hybrid DFT (HSE06) predicts that Ag2ZnSiO4 (space group Pc) has a V/N of 13.2 A^3/atom. Experiment gives it a volume of 12.98 Å³/atom (diffraction).
DFT (r2SCAN) gives Ga3Co2Ti3 (space group #189) a V/N of 14.2 A^3/atom.
DFT (r2SCAN) gives ScTi4N6 (space group C2/m) a V/N of 10.4 A^3/atom.
hybrid DFT (HSE06) gives Y4O4S3 (space group #38) a V/N of 16.8 A^3/atom.
r2SCAN+U predicts that Cu2VO7As (space group #9) has a V/N of 13.1 A^3/atom.
r2SCAN+rVV10 gives InSbF6 (space group #148) a V/N of 15.3 A^3/atom.
DFT (r2SCAN) gives FeScGe (space group #189) a V/N of 16.3 A^3/atom.
DFT (r2SCAN) gives AlCo3Fe2 (space group #164) a V/N of 11.4 A^3/atom.
DFT (r2SCAN) predicts that yttrium disulfide (YS2) (space group #12) has a V/N of 23.0 A^3/atom.
DFT (r2SCAN) gives VTaP (space group #62) a V/N of 13.8 A^3/atom.
optB86b-vdW gives Nb3Se2 (space group I4/mmm) a V/N of 19.5 A^3/atom.
DFT (r2SCAN) gives Sn6CoGd2 (space group #65) a V/N of 24.5 A^3/atom.
DFT (r2SCAN) predicts that NbZrO4F (space group #9) has a V/N of 12.9 A^3/atom.
DFT (r2SCAN) gives InGeSe (space group #166) a V/N of 28.2 A^3/atom.
hybrid DFT (HSE06) predicts that Sr2SnS4 (space group Ama2) has a V/N of 27.4 A^3/atom. When it is measured, the volume is 26.61 Å³/atom (diffraction).
DFT (r2SCAN) gives Ag3PSe4 (space group #31) a V/N of 24.4 A^3/atom.
DFT (r2SCAN) gives tetracalcium trialuminate (Ca4Al6O13) (space group #217) a V/N of 14.8 A^3/atom. In the lab, it shows a volume of 15.12 Å³/atom (diffraction).
DFT (r2SCAN) predicts that Ga8Ag3Mg3 (space group #221) has a V/N of 19.4 A^3/atom.
hybrid DFT (HSE06) gives Zr4MgO9 (space group #85) a V/N of 11.3 A^3/atom.
r2SCAN+U predicts that barium manganate(V) (Ba3Mn2O8) (space group #166) has a V/N of 15.6 A^3/atom. Experiment gives Ba3Mn2O8 (R-3m) a volume of 15.53 Å³/atom (295 K, diffraction).
DFT (r2SCAN) predicts that ordered Cd0.25Zn0.75S (space group #121) has a V/N of 20.9 A^3/atom.
DFT (r2SCAN) gives PdK2O2 (space group #71) a V/N of 16.1 A^3/atom.
hybrid DFT (HSE06) gives BiLuO3 (space group #161) a V/N of 15.7 A^3/atom.
DFT (r2SCAN) predicts that NbNdCa2O6 (space group #7) has a V/N of 13.4 A^3/atom.